DFT results

K1 Nb1 S2 [P-6m2, No. 187]; vdW-DF-C09; elastic Debye temperature θ_D 429.0 K
Cu4 Nb3 Ru5 [Pmmm, No. 47]; HSE06; calculated E_gap 0.0 eV
3R-NbS2 [R3m]; LDA; mean density of states in a window of roughly ±0.2 eV centred on E_F 0.880 states/eV per atom; avg. Fermi velocity v_F 2.558 10⁵ m/s; G_VRH 29.87 GPa; Hill Young's modulus E_H 76.58 GPa; elastic constant C11 189.2 GPa; elastic constant C12 64.13 GPa
chalcopyrite AgAlSe2 [I-42d, No. 122], -0.5% uniaxial strain parallel to [001]; HSE03; optical absorption threshold at 10 per micron 3.602 eV; reflectivity at 589 nm 20.53 %; RI at 589 nm 2.657; extinction coefficient at 589 nm 0.010; RI at 193 nm 2.370; extinction coefficient at 193 nm 1.474; vs observed: unstrained AgAlSe2 (chalcopyrite, I-42d): refractive index = 2.47
Ca1 Hf2 O6 Sr1 [P4/mmm, No. 123]; SevenNet-0 (machine-learned potential); bulk modulus K 167 GPa
C4H12Si [Pnma, No. 62]; r2SCAN+D3(BJ); electron band mass 0.58 m_e
Cl3 Pu1 [P63/mmc, No. 194]; LDA+U; total magnetic moment per atom 1.2 μ_B/atom
Se8 Sn3 Ta1 [P3m1, No. 156]; rev-vdW-DF2; calculated E_gap 0.0 eV
Al1 Mg1 Ni2 [P63/mmc, No. 194]; EAM (force field); G_VRH 13.36 GPa; Hill Young's modulus E_H 38.40 GPa; Poisson's ratio (Hill) 0.438; isotropic aggregate V_P 5.293 km s⁻¹; speed of sound (shear waves, polycrystal) 1.764 km s⁻¹; elastic Debye temperature θ_D 235.6 K
Fr2NaLiSe2 [P-4m2], -3% uniaxial strain along [100]; PBEsol; optical absorption threshold at 10 per micron 3.164 eV; reflectivity at 589 nm 19.82 %; RI at 589 nm 2.594; extinction coefficient at 589 nm 0.153; RI at 193 nm 1.389; extinction coefficient at 193 nm 1.432
Hf1 S7 Se1 Sn3 [R3m, No. 160], ε_biax = -1.6% in the (0001) plane; M06-2X; calculated E_gap 3.9 eV
Mn2C [Pnnm], spins 90° spiral; r2SCAN; total magnetic moment per atom 0.0 μ_B/atom
Ba3 O9 Ti2 Zr1 [Amm2, No. 38], ε_biax = +0.5% in the (001) plane; rigid-ion Morse (force field); energy relative to the unstrained structure 0.704 meV/atom; average of the two in-plane principal stresses (tension taken as positive) 1.682 GPa
alpha-B2O3 [P3121]; r2SCAN; mean atomic volume 9 Å3/atom; vs observed: volume = 9.05 Å³/atom (diffraction)
Tl5Br4I [C2/m], +3% biaxial strain in the (001) plane; EV93; calculated smallest direct gap 2.772 eV
B1 Ga1 P2 [P3m1, No. 156], ε_biax = +0.8% in the (11-20) plane; evGW0@r2SCAN; calculated E_gap 1.0 eV
Co2 Ga1 Pt1 Sc4 [R-3m, No. 166]; PBEsol+SOC; total magnetic moment per atom 0.2 μ_B/atom
C6H6BFO2 [P21/c, No. 14]; rVV10; mean atomic volume 9 Å3/atom; vs observed: volume = 9.74 Å³/atom (100 K, diffraction)
I1 Ni1 O6 Rb1 [P312, No. 149]; HSE06; calculated E_gap 3.2 eV
Mn2FeCoC4 [I-4], -1.2% uniaxial strain along [001]; PBEsol; a 4.253 Å; c 8.359 Å; ρ 5.991 g/cc; mean distance to the closest neighbouring atom 1.824 Å; shortest Fe–neighbor distance in the first coordination shell 1.816 Å; longest Fe–X distance (X = first-shell neighbor) 1.816 Å
SrRh2Ga2 [Fddd]; r2SCAN; E_f -0.8 eV per atom
Ca1 Cu2 O3 [Pmmn, No. 59], uniaxially strained by +3% along [100], zero transverse strain; LDA; mean density of states in a window of roughly ±0.4 eV centred on E_F 0.300 states/eV per atom
Mg2 Se2 Te5 Zn5 [R3m, No. 160], lattice parameters set to Mg2Cd5Se2Te5 values; r2SCAN; electron band mass 0.12 m_e
ordered ScSe0.2S0.8 [Immm, No. 71]; r2SCAN; elastic Debye temperature θ_D 476.3 K
C2 Ca1 Co1 Cr1 [I-4m2, No. 119]; PET-OMat-S (machine-learned potential); mean atomic volume 13 Å3/atom
As3 B2 In2 Sb1 [Fmm2, No. 42], at a pressure of 0.5 GPa; PBEsol; mean atomic volume 21 Å3/atom
Ge4 Ni1 Zr1 [P4/mmm, No. 123], ε_biax = -2% in the (001) plane; MACE-MPA-0 (machine-learned potential) (remark: doubtful: it relaxed to a cell whose proportions differ from the given one's by over 8%); energy relative to the unstrained structure 3.064 meV/atom; average of the two in-plane principal stresses (tension taken as positive) -1.287 GPa
Co2 Cu1 O4 Pt1 [P2/m, No. 10]; WC (remark: doubtful: it includes the strain energy of another functional's geometry); E_f -0.9 eV per atom
Cl3 O1 P1 [Pmn21, No. 31]; rev-vdW-DF2; optical absorption threshold at 10 per micron 5.277 eV; reflectivity at 589 nm 7.499 %; RI at 589 nm 1.754; extinction coefficient at 589 nm 0.000; RI at 193 nm 2.088; extinction coefficient at 193 nm 0.307
Cs4CrSe4 [I-42m]; MACE-MPA-0+D3(BJ) (machine-learned potential); E_f -1.0 eV per atom
Fe2 Sb3 [R-3c, No. 167]; rVV10 (remark: doubtful; without LO-TO splitting); ω_max(Γ) 247 1/cm
Co1 Ge1 Zr1 [Pnma, No. 62], +1% uniaxial strain parallel to [010]; HSE06; mean density of states in a window of roughly ±0.4 eV centred on E_F 0.460 states/eV per atom; energy relative to the unstrained structure 0.958 meV/atom; axial stress under uniaxial loading (tensile positive) 2.139 GPa